Simulation summary

| crystal | space group | system | measured | functional | remark | result |
|---|---|---|---|---|---|---|
| Sn3Si4C3 | R3m | ε_biax = +3% in the (0001) plane | - | r²SCAN | - | mean in-plane stress σ_∥ (positive = tensile) 5.287 GPa |
| In2Sb | P63/mmc | - | - | GGA-PBEsol | - | mean atomic volume 26.2 Å^3/atom |
| Li2ClI | I-42d | +3% biaxial strain in the (001) plane, other dimensions held | - | HSE | - | calculated E_gap 5.32 eV |
| ZrInTe | P4/nmm | - | - | LDA | doubtful: it includes the strain energy of another functional's geometry | formation energy per atom -0.31 eV atom⁻¹ |
| AlBiCaO4 | C2/m | - | - | GGA-PBEsol | - | electron band mass 0.56 m_e |
| SnCu2GeO6 | Pmm2 | - | - | HSE06+D3(BJ) | not the ground state | calculated E_gap 2.50 eV |
| Ti4C2SbAs | P-6m2 | - | - | PET-OMat-S (machine-learned potential) | - | elastic stiffness constant C44 102.1 GPa; ν (Hill average) 0.275; polycrystalline longitudinal elastic wave velocity v_l 6.432 km/s; v_t (polycrystal) 3.583 km/s; Debye temperature (elastic) 490.5 K |
| B3N2P | I-4m2 | - | - | PET-MAD-S 1.6 (machine-learned potential) | - | formation energy per atom -0.60 eV atom⁻¹ |
| Ti4Ag | I4/mmm | - | - | SevenNet-l3i5 (machine-learned potential) | - | arithmetic mean of the Voigt and Reuss shear moduli 20.13 GPa; E_Hill 56.83 GPa; elastic stiffness constant C11 150.0 GPa; elastic stiffness constant C12 91.63 GPa; elastic stiffness constant C13 101.8 GPa; elastic stiffness constant C33 103.6 GPa |
| AlIn3Cd2O8 | R-3m | - | - | GGA-PBEsol | - | calculated minimum direct band gap 1.178 eV |
| Sc3LaO6 | R-3 | - | - | GGA-PBEsol | - | static dielectric constant 20.2 |
| AgRuNb2 | P4/mmm | cell parameters taken from Nb2RuNi | - | r2SCAN+rVV10 | - | density of states within about 0.2 eV of the Fermi energy 0.714 states/eV per atom; mean Fermi velocity ⟨v_F⟩ 5.469 10⁵ m/s |
| Al7NP6 | I-4m2 | - | - | GGA-PBEsol | - | bulk modulus K 95 GPa |
| Au4Si | Im-3m | - | - | PET-MAD-S 1.6 (machine-learned potential) | - | formation energy per atom 0.01 eV atom⁻¹ |
| Pt3SnZrSe10 | P3m1 | - | - | r2SCAN+D3(BJ) | - | mean atomic volume 22.8 Å^3/atom |
| Li2NaS9 | Imm2 | - | - | r²SCAN | - | D_calc 2.144 g/cc; mean distance to the closest neighbouring atom 2.184 Å; unit-cell parameter a 6.706 Å; unit-cell parameter b 10.41 Å; c-axis length 7.222 Å; average first-shell bond length around the S site 1.993 Å |
| HfZr4TiSn2 | C2/m | - | - | PET-OMat-S (machine-learned potential) | - | bulk modulus K 98 GPa |
| Pt2InGa | P4/mmm | - | - | optPBE-vdW | - | mean atomic volume 17.1 Å^3/atom |
| Zn2PdLaSi | Imm2 | - | - | WC | doubtful: it includes the strain energy of another functional's geometry | formation energy per atom -0.62 eV atom⁻¹ |
| Al2YLa | P4/mmm | - | - | HISS | doubtful | mean Fermi velocity ⟨v_F⟩ 5.758 10⁵ m/s |
| Co5Ni | P4/mmm | on the lattice of Rh5Ni | - | HSE | doubtful: the run may have ended in a false, metastable or unconverged electronic or spin state | density of states within about 0.2 eV of the Fermi energy 0.422 states/eV per atom; near-E_F spin polarization -51.17 %; maximum local spin moment 2.111 μB |
| Cs2AgBiBr6 | Fm-3m | at 4 GPa | Cs2AgBiBr6 (Fm-3m): smallest direct gap 2.5 eV (film, optical absorption) | GGA-PBEsol | - | calculated minimum direct band gap 2.256 eV |
| InAl2As2Bi | P3m1 | - | - | PBEsol+D3(BJ) | - | mean atomic volume 26.6 Å^3/atom |
| SrBa2O3 | Immm | - | - | DD-r2SCANH | - | calculated E_gap 4.43 eV |